Simulation summary

| Crystal | Space group | Functional | Remark | Heat of formation [eV per atom] | observed |
|---|---|---|---|---|---|
| LiBiGe2O6 | No. 123 | GGA-PBEsol | doubtful: it includes the strain energy of another functional's geometry | -1.50 | - |
| BaAl2ZrO6 | No. 155 | GGA-PBEsol | - | -2.99 | - |
| BaSrTi2S6 | P4/mmm | GGA-PBE | - | -1.56 | - |
| CuSn5O6 | No. 99 | r2SCAN+D3(BJ) | - | -1.27 | - |
| ordered ZnS0.5Se0.5 | No. 46 | PET-OMAD-S (machine-learned potential) | - | -0.74 | - |
| BGaAl2Sb4 | Cm | GGA-PBE | - | 0.07 | - |
| B20 CoSi | P213 | GGA-PBE | - | -0.58 | formation enthalpy -24 kcal/mol, or -0.52 eV/atom (FeSi type) |
| Ni6Sn2BiSb | No. 25 | DFT-LDA | doubtful: it includes the strain energy of another functional's geometry | -0.12 | - |
| Ta3SnTe6 | No. 193 | PW91 | doubtful: it includes the strain energy of another functional's geometry | -0.30 | - |
| bismutocolumbite (BiNbO4) | - | GGA-PBEsol | - | -2.17 | - |
| Re3Ru5 | Pmm2 | MACE-MPA-0 (machine-learned potential) | - | -0.04 | - |
| Rb2Bi3 | No. 69 | r²SCAN | - | -0.39 | - |
| LuGaAl2S6 | No. 146 | r2SCAN+rVV10 | doubtful: it includes the strain energy of another functional's geometry | -1.37 | - |
| LaHg5 | P6/mmm | DFT-LDA | doubtful: it includes the strain energy of another functional's geometry | -0.26 | - |
| Zr3NbC4 | No. 221 | GGA-PBEsol | - | -0.86 | - |
| PtSi | Pm-3m | PET-OMat-S (machine-learned potential) | - | -0.21 | PtSi (Pnma): formation enthalpy -120 kJ/mol (298.15 K) |
| Pt3CoSi4 | Pm | PET-OMat-S (machine-learned potential) | - | -0.64 | - |
| VTaSi2 | No. 25 | AM05 | doubtful: it includes the strain energy of another functional's geometry | -0.41 | - |
| La2IrCuSb4 | No. 115 | SCAN | doubtful: it includes the strain energy of another functional's geometry | -0.78 | - |
| CoNiAl | No. 8 | PET-OMat-S (machine-learned potential) | - | -0.30 | - |
| zinc blende Sn0.5Ge0.5 | - | PET-OMAD-S (machine-learned potential) | - | 0.03 | - |
| CSi2O6 | No. 21 | AM05 | doubtful: it includes the strain energy of another functional's geometry | -1.97 | - |
| ScMg2TaS6 | No. 225 | PET-OMAD-S (machine-learned potential) | - | -0.78 | - |
| Al4N3P | No. 187 | DFT-LDA | doubtful: it relaxed to a cell whose proportions differ from the given one's by over 8% | -0.36 | - |
| nickeline (NiAs) | - | GGA-PBE | - | -0.29 | formation enthalpy -72 kJ/mol (hexagonal, 298 K) |
| InBeAs | No. 194 | revPBE | - | 0.00 | - |
| Ni2Ga3 | No. 164 | GGA-PBEsol | - | -0.46 | - |
| Au2TiCO | No. 38 | GGA-PBEsol | - | 0.29 | - |
| BaSr3Co4F16 | No. 8 | PBE+U | - | -3.28 | - |
| HfZr3O8 | P-4m2 | GGA-PBE | - | -3.48 | - |
| Hf2ZrSSe5 | No. 156 | DFT-LDA | - | -1.39 | - |
| Mo4GaSe8 | No. 216 | r²SCAN | doubtful: it includes the strain energy of another functional's geometry | -0.69 | - |